Computed values

[r²SCAN0] m-gallium monotelluride: calculated direct band gap = 2.75 eV; vs experiment: band gap 1.65 eV (room-temperature photoluminescence peak)
[r²SCANh] CsSnI3 in Pnma, on the r2SCAN+rVV10 structure (remark: it relaxed far from the starting structure): calculated direct band gap = 1.18 eV
[an optimally tuned hybrid] CsDyCdSe3 in Cmcm, #63, r2SCAN+rVV10 optimized structure (remark: 4f levels left out): calculated direct band gap = 3.87 eV; vs experiment: band gap 2.57 eV (single crystal, (010) face)
[HSEsol] LiEuPSe4 in Ama2: calculated direct band gap = 1.48 eV; vs experiment: optical gap 2.0 eV (at an unstated temperature)
[CAM-B3LYP] SbTeI in C2/m, on the r2SCAN+rVV10 structure: calculated direct band gap = 3.95 eV
[DD-RSH-CAM] CoP2 (cobalt diphosphide) in P2_1/c, #14, based on the r2SCAN crystal structure: calculated direct band gap = 0.18 eV; vs experiment: band gap 0.34 eV (powder, temperature dependence of resistivity)
[B3LYP] wurtzite beryllium monoxide: calculated direct band gap = 10.06 eV; vs experiment: band gap 10.59 eV (ground-state structure, not zinc-blende; at Γ)
[HSE06 hybrid DFT] NaCl-type lithium bromide, based on the r2SCAN crystal structure: calculated direct band gap = 6.21 eV; vs experiment: band gap 7.6 eV
[an optimally tuned hybrid with spin-orbit coupling] orthorhombic Sb2Se3 in Pnma, on the r2SCAN+rVV10 structure: calculated direct band gap = 1.29 eV; vs experiment: smallest direct gap 1.22 eV
[MS2] orthorhombic diruthenium trisilicide: calculated direct band gap = 0.75 eV; vs experiment: band gap 0.7 eV (orthorhombic, bulk sample, from intrinsic conduction, high-temperature resistivity)
[r2SCAN meta-GGA] CsAg5Te3 in P42/mnm: calculated direct band gap = 0.25 eV
[HSEsol] KSb5S8 in Pc, #7: calculated direct band gap = 2.16 eV; vs experiment: optical gap 1.82 eV (crystalline)
[G0W0@r²SCAN] Bi3(TeO6)(BO3) in P63, on the r2SCAN structure: calculated direct band gap = 4.64 eV
[LC-ωPBE] Cr2O3 in R-3c, on the r2SCAN+U structure: calculated direct band gap = 10.21 eV; vs experiment: Cr2O3 (corundum, R-3c): smallest direct gap 3.2 eV (film, 300 K, UV-Vis-IR absorption)
[HISS] defect chalcopyrite mercury selenogallate, r2SCAN+rVV10 optimized structure: calculated direct band gap = 2.25 eV; vs experiment: smallest direct gap 1.95 eV (thiogallate, 300 K, optical)
[r²SCANh] KSb in P2_1/c, #14: calculated direct band gap = 1.37 eV; vs experiment: band gap 0.9 eV
[HSE06 hybrid DFT] zinc blende boron antimonide, based on the r2SCAN crystal structure: calculated direct band gap = 3.47 eV
[GLLB-SC] LiSrAl3N4 in P-1, on the r2SCAN structure: calculated direct band gap = 5.80 eV
[PBE0] Ag2MoO4 (silver orthomolybdate) in Fd-3m, #227, based on the r2SCAN crystal structure: calculated direct band gap = 4.33 eV; vs experiment: optical gap 3.38 eV (the highest of five samples, the lowest being 3.30 eV, at an unstated temperature, by diffuse reflectance, on a powder)
[LC-ωPBE] Li2EuGeS4 in I-42m, on the r2SCAN structure: calculated direct band gap = 7.25 eV
[vdW-DF3-opt2] HgCl2 (corrosive sublimate) in Pnma, #62: calculated direct band gap = 2.61 eV; vs experiment: optical gap 4.45 eV (300 K, optical absorption edge)
[LAK] Na2Te (disodium telluride) in Fm-3m, #225: calculated direct band gap = 2.83 eV
[QSGW with the vertex] P-phase sodium metaniobate, based on the r2SCAN crystal structure: calculated direct band gap = 5.13 eV; vs experiment: smallest direct gap 4.45 eV (295 K, spectroscopic ellipsometry)
[HLE17] defect chalcopyrite cadmium indium telluride in I-4, #82, r2SCAN+rVV10 optimized structure: calculated direct band gap = 1.33 eV; vs experiment: smallest direct gap 1.25 eV (293 K, unpolarized, optical absorption)
[PBE0] orpiment (As2S3) in P21/c: calculated direct band gap = 3.94 eV; vs experiment: As2S3 (phase not stated): smallest direct gap 2.9 eV (single crystal, 10 K, strong direct-transition edge, optical absorption)
[an optimally tuned hybrid] Ba2SmInSe5 in Cmc2_1, #36, r2SCAN+rVV10 optimized structure (remark: 4f levels left out): calculated direct band gap = 2.54 eV
[OFR2] Tl2Te3 (dithallium tritelluride) in Cc, #9: calculated direct band gap = 0.70 eV; vs experiment: Tl2Te3 (C2/c): band gap 0.7 eV (single crystal, conductivity and Hall effect)
[r²SCAN0] B3 beryllium telluride, based on the r2SCAN crystal structure: calculated direct band gap = 5.39 eV; vs experiment: smallest direct gap 4.1 eV (298 K)
[G0W0@HSE06] PbBiO2Cl in Cmcm, on the r2SCAN structure: calculated direct band gap = 3.77 eV; vs experiment: optical gap 2.45 eV (at an unstated temperature, by diffuse reflectance, on a powder)
[r²SCAN, corrected for spin-orbit coupling] ilmenite sodium metabismuthate: calculated direct band gap = 1.88 eV
[r²SCAN, corrected for spin-orbit coupling] Ba2YGaTe5 in Cmc2_1, #36: calculated direct band gap = 0.54 eV; vs experiment: band gap 1.08 eV (powder, diffuse reflectance)
[HSE06 hybrid DFT] InBr (indium monobromide) in Cmcm, #63: calculated direct band gap = 2.00 eV; vs experiment: smallest direct gap 2.33 eV (2 K, polarised reflection)